Calculated properties

Ti2PbO6 [P-31m] was studied in HSEsol, where its formation energy per atom equals -2.5 eV per atom.

Within r2SCAN, NiScSi [P-6m2] is found to have a crystallographic density Dx of 4.88 g/cm3, a formation energy with respect to competing phases of 91 meV/atom, a cohesive energy (E_coh) of 5.27 eV per atom and a density of states at the Fermi level of 0.46 per eV per atom.

Within PBE, Hg3Cs2Te2Se2 [Iba2] is found to have a magnetic moment per atom of 0.0 Bohr magnetons per atom.

Within r2SCAN, Li3Hg2Re3O12 [I-4m2] is found to have a crystallographic density Dx of 4.30 g/cm3, a formation energy with respect to competing phases of 34 meV/atom and a cohesive energy (E_coh) of 4.88 eV per atom.

Al3Yb2Si3 [Amm2] was studied in r2SCAN, where its atomic volume equals 19 Å³/atom.

cerium ditelluride [P4/nmm] was studied in PBE, where its magnetic moment per atom equals 0.0 Bohr magnetons per atom.

trichlorotriazine [C2/c] was studied in r²SCAN+D4, where its atomic volume equals 17 Å³/atom. Experiment gives C3N3Cl3 (Pmmn) a volume of 21.63 Å³/atom (diffraction).

Within PBE, AlRbTe2 [I4/mcm] is found to have a formation energy per atom of -0.8 eV per atom.

MnK2Br6 [Fm-3m] was studied in PBE, where its atomic volume equals 32 Å³/atom.

ErAgSe2 [P2_12_12_1] was studied in r2SCAN, where its atomic volume equals 24 Å³/atom. Experimentally, it has a volume of 24.79 Å³/atom (diffraction).

RuSbO4 [I41md] was studied in r2SCAN, where its theoretical direct gap Eg^dir equals 0.84 eV.

Within r2SCAN, Hf5BeGe3 [P63/mcm] is found to have a formation energy per atom of -0.6 eV per atom.

KBa [Cmcm] was studied in PBE, where its formation energy per atom equals 0.1 eV per atom.

Within r2SCAN, RbNaMoO4 [P3] is found to have a magnetic moment per atom of 0.0 Bohr magnetons per atom.

HfLi2S3 [C2/m] was studied in r²SCAN+rVV10, where its crystallographic density Dx equals 4.56 g/cm3, its formation energy with respect to competing phases equals -63 meV/atom and its cohesive energy (E_coh) equals 4.94 eV per atom.

GeI3Cl [R3m] was studied in r²SCAN+rVV10, where its atomic volume equals 42 Å³/atom.

ThBeF6 [I-4] was studied in r2SCAN, where its atomic volume equals 16 Å³/atom.

Within HSE06, lanthanum oxide iodide [P4/nmm] is found to have a theoretical band-gap energy of 4.7 eV. In the lab, it shows a band gap of 4.82 eV (powder, diffuse reflectance).

V2KOF5 [Imma] was studied in r²SCAN+rVV10, where its crystallographic density Dx equals 3.16 g/cm3, its formation energy with respect to competing phases equals 67 meV/atom, its cohesive energy (E_coh) equals 5.14 eV per atom and its density of states at the Fermi level equals 0.19 per eV per atom.

Within PBE, Ce2B7C [P4bm] is found to have a bulk modulus B of 195 GPa.

Within r2SCAN, RuGdSi2 [P2_1/m] is found to have a crystallographic density Dx of 7.32 g/cm3, a formation energy with respect to competing phases of -19 meV/atom, a cohesive energy (E_coh) of 5.79 eV per atom and a density of states at the Fermi level of 0.38 per eV per atom.

Sc4IrPt6Ga6 [Im-3m] was studied in r2SCAN, where its magnetic moment per atom equals 0.0 Bohr magnetons per atom.

IrSe2Br [Pca2_1] was studied in r²SCAN+D4, where its atomic volume equals 22 Å³/atom.

Ag2BaO4 [I4_1/a] was studied in r2SCAN, where its magnetic moment per atom equals 0.0 Bohr magnetons per atom.

Within r²SCAN+U, Fe2La5O12 [C2] is found to have an atomic volume of 15 Å³/atom.

Ti2FeRbO6 [Immm] was studied in r2SCAN, where its crystallographic density Dx equals 3.96 g/cm3 and its cohesive energy (E_coh) equals 5.92 eV per atom.

Within r2SCAN, RhIrCu2Zn4 [P4/mmm] is found to have a bulk modulus B of 173 GPa.

Within r2SCAN, CuNiBaP2 [I-4m2] is found to have a bulk modulus B of 74 GPa.

Mo5V7Ta2Hf4 [C2/m] was studied in PBE, where its formation energy per atom equals -0.1 eV per atom.

OsCs2O4Br2 [R3m] was studied in r²SCAN+rVV10, where its atomic volume equals 32 Å³/atom.

Na2LiAlF6 [R-3] was studied in r2SCAN, where its crystallographic density Dx equals 3.09 g/cm3, its formation energy with respect to competing phases equals 8 meV/atom and its cohesive energy (E_coh) equals 4.69 eV per atom.

Li4H7N3 [P1] was studied in HSE06, where its theoretical band-gap energy equals 5.5 eV.